First-principles data

NbRuAs (F-43m), on the lattice of NbRuSb
functional: HSE06 hybrid DFT
calculated band gap: 1.2 eV

CuRb2Cs3Sb2 (R-3m, No. 166), +1.5% shear, axes [0001] and [11-20]
functional: HISS
calculated band gap: 1.8 eV

In2TlKCl4 (P2/m, No. 10)
functional: r2SCAN+rVV10
calculated band gap: 2.1 eV

GaIn4As5 (Imm2, No. 44)
functional: HISS+SOC
calculated band gap: 0.8 eV
experiment: In0.8Ga0.2As (alloy, zinc blende, F-43m): band gap = 0.51 eV (film, 300 K, photoluminescence)

Ca3Cu2Zn2P4 (P-3m1), -1.5% uniaxial strain along [0001]
functional: DFT-LDA
remark: doubtful: the gap is so narrow that the bands may be crossed or inverted
calculated band gap: 0.0 eV

Al5Ga3As4Sb4 (R3m, No. 160)
functional: GGA-PBEsol
calculated band gap: 0.0 eV

AlY2Si2 (Immm, No. 71)
functional: GGA-PBEsol
calculated band gap: 0.0 eV

Cs3F2Cl (P-3m1, No. 164)
functional: HSE06 hybrid DFT
calculated band gap: 6.3 eV